## antifluorite Mg2Ge in Fm-3m, Te substituting for Mg, 1 in 32
DD-r2SCANH results
calculated maximum gap around the Fermi energy: 0.689 eV
calculated E$_{gap}$ (HOMO-LUMO): 0.689 eV
experimental value: undoped Mg2Ge (Fm-3m): band gap = 0.54 eV (polycrystal)

## triclinic AuMgF$_{5}$ in P$\bar{1}$, silver substitutional on magnesium, 1 in 4
HSE06 hybrid DFT results
calculated maximum gap around the Fermi energy: 2.913 eV
calculated E$_{gap}$ (HOMO-LUMO): 2.913 eV
net μ$_{spin}$ per cell: 1 μB
largest local magnetic moment (spin contribution): 0.656 μB

## monoclinic ordered Ga$_{1.5}$Al$_{0.5}$Se$_{0.5}$Te$_{2.5}$ in Cm, bismuth substitutional on tellurium (site 2 of 5), 1 in 15
HSE06 hybrid DFT results
remark: doubtful: a missing or small moment may come from starting with too little spin, or none
calculated maximum gap around the Fermi energy: 1.366 eV
net μ$_{spin}$ per cell: 0.000 μB
largest local magnetic moment (spin contribution): 0.000 μB

## rhombohedral WZn$_{2}$MgO$_{6}$ in R3
HSE06 hybrid DFT results
calculated maximum gap around the Fermi energy: 4.184 eV
calculated E$_{gap}$ (HOMO-LUMO): 4.184 eV

## trigonal Ga$_{3}$P$_{2}$As in P3m1, aluminum substitutional on gallium (site 2 of 6), 1 in 24
HSE06 hybrid DFT results
calculated maximum gap around the Fermi energy: 1.750 eV
calculated E$_{gap}$ (HOMO-LUMO): 1.750 eV

## FePS in P21/c
DFT-LDA results
calculated maximum gap around the Fermi energy: 0.527 eV
calculated E$_{gap}$ (HOMO-LUMO): 0.527 eV
experimental value: band gap = 0.25 eV (arsenopyrite type, ceramic, thermal gap, from data above 500 K, resistivity versus temperature)

## rhombohedral ordered Sn$_{0.5}$Ge$_{1.5}$SiN$_{4}$ in R$\bar{3}$m
TASK results
calculated maximum gap around the Fermi energy: 2.409 eV
calculated E$_{gap}$ (HOMO-LUMO): 2.409 eV

## trigonal Mo$_{2}$InRbO$_{8}$ in P$\bar{3}$m1, sulfur substitutional on oxygen (1-fold site), 1 in 24
HSE06 hybrid DFT results
calculated maximum gap around the Fermi energy: 4.327 eV
calculated E$_{gap}$ (HOMO-LUMO): 4.327 eV